First-principles data

1. brookite titania: CHGNet 0.3.0 (machine-learned potential) atomic volume 11 A^3/atom; vs experiment: volume 10.72 Å³/atom (diffraction)
2. CsRb2InBr4 in P2/m, +1.2% uniaxial strain along [010]: r2SCAN ⟨ε∞⟩ 2.895, n_avg (long-wavelength limit, mean over directions) 1.702
3. SrMg5Bi4 in P-3m1, trigonal: r2SCAN+rVV10 electron band mass 0.26 m_0
4. B2 MnPd in Pm-3m, -2.4% biaxial strain in the (001) plane: MACE-MPA-0 (machine-learned potential) (remark: not the ground state) atomic volume 15 A^3/atom; vs experiment: unstrained MnPd (Pm-3m): volume 15.63 Å³/atom (diffraction)